Simulation summary

[DFT (r2SCAN)] karrooite (magnesium dititanate) in Cmcm, no. 63: volume = 11 Å³ per atom [experiment: volume = 11.37 Å³/atom (diffraction)]
[DFT (r2SCAN)] Cu₂₁W₁₁Se₂S₄₂ in C2, no. 5: formation enthalpy = -0.5 eV atom⁻¹
[DFT (r2SCAN)] Li2SrCaAl6N8 in P42/m: total magnetic moment per atom = 0.0 μB per atom
[DFT (r2SCAN)] Li₄Sc₃Zr₇Ir₈Cu₃Sn₆Sb₄ (001) in Cm, no. 8 (remark: may be polar): specific surface energy = 1.6 J/m²